Simulation summary

r2SCAN meta-GGA predicts that orthorhombic Zr₃TiGe₄Si₄ (space group C222) has an average nearest-neighbor distance around Zr (CN = 10) of 2.856 Å.
PBE+D3 predicts that the (112̄0) trigonal Ga-Al-Bi compound GaAlBi₂ surface (space group P3m1) (t_film = 4.5 Å) (remark: doubtful: it includes the strain energy of another functional's geometry) has a surface energy of 0.4 J/m².
DFT (PBE) gives cubic Rb-Au compound RbAu (space group Pm3̄m) an atomic volume of 37 Å³ per atom. Measurements on it find a volume of 34.41 Å³/atom (293 K, diffraction).
PBE+D3(BJ) gives a sheet of monoclinic MoReS₃Se (space group Pm) (number of layers: 2) a mean nearest-neighbour (NN) spacing of 2.407 Å, an out-of-plane distance between the outermost atoms of 9.424 Å and an average layer spacing d_avg of 6.120 Å.
r2SCAN meta-GGA gives the (001) monoclinic Fe-Ni compound FeNi₂ surface (space group P2/m) (t_film = 6.0 Å) (remark: doubtful: it includes the strain energy of another functional's geometry) a surface energy of 2.3 J/m².
DFT (PBEsol) gives Ca4CTeI2 (space group C2/m) an average electron effective mass of 0.50 m_0.
CHGNet 0.3.0 (machine-learned potential) gives monoclinic Ti₂FeNi₃O₈ (titanium iron nickel oxide) (space group C2/m) a bulk modulus of 140 GPa.
PBE+D3(BJ) gives β-GaSe an atomic volume of 25 Å³ per atom. Experiment gives GaSe (P63/mmc) a volume of 24.24 Å³/atom (diffraction).
DFT (PBE) predicts that lonsdaleite (C) (space group P6₃/mmc) has a calculated bandgap energy of 3.3 eV. When C (phase not stated) is measured, the band gap is 5.2 eV.
rev-vdW-DF2 predicts that TaWS3Se (space group P3m1) has a DOS within ~0.4 eV of EF of 0.358 states/eV per atom.
DFT (PBEsol) gives a neutral Se-on-S antisite (site 1 of 3) in a sheet of Sn2S3Se (36-atom cell, from the pure elements) a defect formation energy of 0.2 eV.
rSCAN gives HfZrSn2O8 (space group P-1) (remark: doubtful: it includes the strain energy of another functional's geometry) a formation energy referenced to the C2/m phases of HfZr₃O₈ and HfSn₃O₈ of 20.64 meV/atom.